Simulation summary

formula	symmetry	case	functional	result	measured
AgO	P42/mmc	+1.6% biaxial strain in the (001) plane	r²SCAN	volume 14.7 Å³ per atom	unstrained AgO (C2/c): volume = 13.31 Å³/atom (diffraction)
Ga2TeS	P4/mmm	-	PBEsol	density of states within about 0.2 eV of the Fermi level 0.317 states/eV per atom; mean Fermi velocity 9.456 10⁵ m/s	-
ordered GaP0.75As0.25	Amm2, #38	-	LDA	lowest optical phonon at the zone centre (negative if imaginary) 64.89 cm⁻¹	-
PdAuSn8	C222, #21	-	LDA	density of states within about 0.2 eV of the Fermi level 0.446 states/eV per atom	-